Calculated properties

Crystal, Space group, Case, Method, Remark, Result, experiment
hexagonal CdTe, -, -, PBE+D3, -, average electron effective mass 0.06 m0, "CdTe (zincblende, F-43m): electron mass 0.096 m_e (298 K)"
Cs2HgS2, Pbam, +1.2% biaxial strain in the (010) plane, DFT (PBEsol), -, lattice parameter a 8.013 angstrom; cell length b 9.987 angstrom; unit cell dimension c 4.578 angstrom; crystallographic density Dx 4.809 g/cm3; mean distance to the closest neighbouring atom 2.814 angstrom; min. Cs–1NN distance 3.564 angstrom, -
ordered WS0.75SeTe0.25, "Cm, #8", "uniaxial [010] strain of +1.6%, laterally clamped", r²SCAN+D3(BJ), -, average electron effective mass 0.43 m0, -
LiAsF6, R-3, +3.38% shear strain between [11-20] and [1-100], DFT (PBEsol), -, energy relative to the unstrained structure 0.743 meV atom⁻¹; shear component of the stress tensor 0.595 GPa, -
cubic AlF3, -, under biaxial strain of +2% in the (001) plane, DFT (PBEsol), doubtful, hole conductivity effective mass (directional harmonic mean) 2.343 m0, -
Ca3BiPO8, "R3m, #160", -, DFT (PBEsol), -, calculated band gap 1.54 eV, -
Pb2ZrSnO6, "Amm2, #38", -, DFT (PBEsol), -, hole conductivity effective mass (directional harmonic mean) 0.638 m0, -
CrTaO4, "Cmmm, #65", under biaxial strain of -1% in the (001) plane, DFT (PBE), -, lowest zone-center optical phonon frequency (negative if imaginary) 45.08 cm^-1, -
Li2CdSiSe4, "I-4, #82", -, HSE06@PBE, -, calculated band gap 3.20 eV, -
CaAu2O4, "I41/a, #88", -, MACE-MPA-0 (machine-learned potential), -, V/N 13.6 Å^3/atom, volume 12.86 Å³/atom (diffraction)
ZnTe, -, -, r2SCAN meta-GGA, -, V/N 28.6 Å^3/atom, volume 28.22 Å³/atom (diffraction)
Sr2PbO4, Pbam, -, r²SCAN+D3(BJ), -, V/N 15.6 Å^3/atom, volume 15.47 Å³/atom (diffraction)